DFT results

r2SCAN meta-GGA run on monoclinic MnV2O7 in No. 5 finished: cell volume per atom = 12 Å3/atom
r2SCAN meta-GGA run on TiVSb in P4/nmm finished: cell volume per atom = 18 Å3/atom
r2SCAN meta-GGA run on tetragonal Gd5Ga3 in No. 140 finished: cell volume per atom = 26 Å3/atom [expt.: Gd5Ga3 (P4/ncc): volume = 26.46 Å³/atom (diffraction)]
r2SCAN+U run on MnTcI2Br4 in C2 finished: cell volume per atom = 34 Å3/atom
HSE06 hybrid DFT run on monoclinic Li2AgO2 in No. 12 finished: cell volume per atom = 10 Å3/atom
DFT (PBE) run on hexagonal KSnP in No. 186 finished: cell volume per atom = 30 Å3/atom
r2SCAN+rVV10 run on trigonal Zn2Al2S5 in No. 156 finished: cell volume per atom = 19 Å3/atom
DFT (PBE) run on AlB3O6 in C2/c finished: cell volume per atom = 13 Å3/atom
r2SCAN meta-GGA run on BeHF in P-1 finished: cell volume per atom = 11 Å3/atom
r2SCANh run on orthorhombic LiB3O5 in No. 38 finished: cell volume per atom = 10 Å3/atom [expt.: LiB3O5 (Pna21): volume = 9.06 Å³/atom (298 K, diffraction)]
r2SCANh run on hexagonal TlF in No. 194 finished: cell volume per atom = 21 Å3/atom [expt.: TlF (Pma2): volume = 21.63 Å³/atom (diffraction)]
r2SCAN meta-GGA run on monoclinic UO2(O2)·4H2O in No. 15 finished: cell volume per atom = 10 Å3/atom [expt.: volume = 9.79 Å³/atom (diffraction)]
r2SCAN meta-GGA run on orthorhombic BaSc2OF6 in No. 65 finished: cell volume per atom = 14 Å3/atom
r2SCAN meta-GGA run on Rb2Mn6CuP5 in I4mm finished: cell volume per atom = 21 Å3/atom
r2SCAN meta-GGA run on orthorhombic BaSrZr2O6 in No. 44 finished: cell volume per atom = 14 Å3/atom
r2SCAN meta-GGA run on cubic Fe2HfGe in No. 225 finished: cell volume per atom = 13 Å3/atom
r2SCAN meta-GGA run on Co2CuBe3 in P-3m1 finished: cell volume per atom = 9 Å3/atom
rev-vdW-DF2 run on rhombohedral Ag2SeCl6 in No. 148 finished: cell volume per atom = 24 Å3/atom
r2SCAN+U+rVV10 run on monoclinic MnGaO3 in No. 12 finished: cell volume per atom = 11 Å3/atom
r2SCAN+rVV10 run on Mn2MoCl7 in C2 finished: cell volume per atom = 23 Å3/atom
r2SCAN+rVV10 run on orthorhombic FeBrCl2 in No. 58 finished: cell volume per atom = 23 Å3/atom
r2SCAN+U run on monoclinic Li2Mn3Fe2O10 in No. 8 finished: cell volume per atom = 10 Å3/atom
r2SCAN meta-GGA run on monoclinic YMnFeO4 in No. 11 finished: cell volume per atom = 13 Å3/atom
r2SCAN meta-GGA run on orthorhombic GdNiAl2 in No. 63 finished: cell volume per atom = 18 Å3/atom